First-principles data

Calculations on YZnPO (R-3m) ((10-10) plane strained biaxially by -0.8%) with PBEsol yield a strain energy per atom of 1.447 meV/atom and a direction-averaged in-plane stress σip (positive for tension) of -1.736 GPa.

With PBEsol+U, we obtain for Sr2MoCrO6 (P4/mmm) (remark: not the ground state) a net spin moment of 0.37 Bohr magnetons per atom.

With MACE-MPA-0 (machine-learned potential), we obtain for NbRu3O8 (Cmmm) (uniaxially strained by -4.5% along [100], zero transverse strain) a strain energy per atom of 31.50 meV/atom and a tension-positive uniaxial stress of -21.34 GPa.

Calculations on a two-dimensional (2D) nanosheet of GeBiSbSe4 with LDA (remark: doubtful) yield a valence band maximum below the vacuum level of 5.68 eV.

Calculations on InSc2AlN4 (P-4m2) with r2SCAN yield an atomic volume of 13.7 Å³/atom.

With PBE, we obtain for NbCo2Al (P4/mmm) a frequency of the lowest Γ-point optical mode (negative values denote imaginary frequencies) of 161.1 cm^-1.

Calculations on Cd2SeTe (P-4m2) with LDA yield a Hill-averaged shear modulus GH of 15.54 GPa, an aggregate Young's modulus Y (VRH) of 42.27 GPa, a ν_VRH of 0.360, an isotropic aggregate VP of 3.474 km/s and a transverse elastic wave velocity in the polycrystal of 1.625 km/s.

With PBE+U, we obtain for LuNiBi (F-43m) (cell parameters taken from LuNiSb) a Hill-averaged shear modulus GH of 59.65 GPa, an aggregate Young's modulus Y (VRH) of 151.8 GPa, a c11 of 210.6 GPa, a c12 of 61.57 GPa, a c44 of 51.38 GPa and a largest single-site spin moment (m_max) of 0.000 Bohr magnetons.

With r2SCAN, we obtain for TaMo3CN (Cm) ((001) plane strained biaxially by +0.75%) a DOS within ~0.2 eV of EF of 0.534 states/eV per atom, a strain energy per atom of 1.925 meV/atom and a direction-averaged in-plane stress σip (positive for tension) of 3.154 GPa.

With r²SCAN+D3(BJ), we obtain for PbGeAs2 (R3m) (cell parameters taken from PbSiAs2) a DOS within ~0.2 eV of EF of 0.135 states/eV per atom.

Calculations on a two-dimensional (2D) nanosheet of ZrTe2 with PBEsol yield a DOS within ~0.2 eV of EF of 0.339 states/eV per atom.

As measured, Cs2O (R-3m) has a volume of 33.10 Å³/atom (diffraction). With r²SCAN+D3(BJ), we obtain for anti-CdCl2-type Cs2O an atomic volume of 32.7 Å³/atom.

With PBE, we obtain for TaNb3O8 (Cmmm) ((001) plane strained biaxially by +1%) an atomic volume of 12.1 Å³/atom.

Calculations on δ′-Ti2N (I4_1/amd) ((001) plane strained biaxially by -3%) with optB88-vdW yield a Fermi-level density of states of 0.351 states/eV per atom.

With LDA, we obtain for CdZnTe2 (R-3m) an atomic volume of 24.4 Å³/atom.

Calculations on Li2TaNbO6 (R3) with AM05 (remark: doubtful: it includes the strain energy of another functional's geometry) yield an E_f of -2.60 eV/atom.